Computed values

AsPd₂SiSr [I4mm], in the SrPd₂SiP lattice / HSE06 / lowest zone-center optical phonon frequency (negative if imaginary): 94.57 cm^-1
GeNaP [P3m1] / r2SCAN-L / orientationally averaged effective hole mass (harmonic average): 0.498 m₀
beta-O₅V₂ [P2₁/m], uniaxially strained by +1.2% along [100] / PET-MAD-S 1.6+D3(BJ) (machine-learned potential) / V/N: 11.3 Å^3/atom; vs observed: unstrained O5V2 (Pmmn): volume = 12.65 Å³/atom (diffraction)
α-quartz O₂Si [P3₂21] / r2SCAN / E_f: -3.02 eV/atom; vs observed: formation enthalpy = -910.94 kJ/mol (alpha quartz)
AlAsGa₂Sb₂ [I4̄m2] / PBEsol / V/N: 21.3 Å^3/atom
TaIrGa5 [P4/mmm] / PET-OMat-S (machine-learned potential) / V/N: 16.9 Å^3/atom
CuSnTe₂ [R3̄m] / mBEEF / theoretical energy gap: 0.00 eV
AlCsS₂ [C2/c], +2.4% [010] uniaxial strain, lateral dimensions fixed / PBEsol+D3 / theoretical energy gap: 3.26 eV
HgMgS₃Zn [Cm] / MACE-MPA-0 (machine-learned potential) / VRH shear modulus G: 20.02 GPa / polycrystalline Young's modulus (Hill): 53.78 GPa / frequency of the highest optical mode at Γ in the computed cell: 322.0 cm^-1 / enthalpy of mixing ΔH_mix from the R3m end members HgZn₂S₃ and HgMg₂S₃: 4.631 meV/atom / VRH Poisson's ratio: 0.343 / isotropic aggregate VP: 4.283 km/s
AlCu₃ [Pmmm] / LDA / average DOS within approximately ±0.2 eV of the Fermi level: 0.277 states/eV per atom / average Fermi velocity: 10.56 10⁵ m/s
NaRhS2 [P-3m1], +2% uniaxial strain along [11-20] / PBE0 / theoretical energy gap: 2.74 eV
Ni₃P₄PdRu₄ [P4̄3m] / BEEF-vdW / compression modulus: 207 GPa
AlB₈Nb₂Ta [P6/mmm] / r2SCAN / unit cell dimension a: 3.055 angstrom / lattice parameter c: 13.44 angstrom / mass density: 7.338 g/cc / mean nearest-neighbour distance: 1.977 angstrom
AlGa₄InP₆ [P3m1] / SG4 (remark: doubtful: it includes the strain energy of another functional's geometry) / E_f: -0.34 eV/atom
OsOI2 [Immm] / rVV10 / V/N: 25.2 Å^3/atom
PPdY [P6₃/mmc], +3% (0001) biaxial strain, out-of-plane dimension fixed / PBEsol / lowest zone-center optical phonon frequency (negative if imaginary): 35.20 cm^-1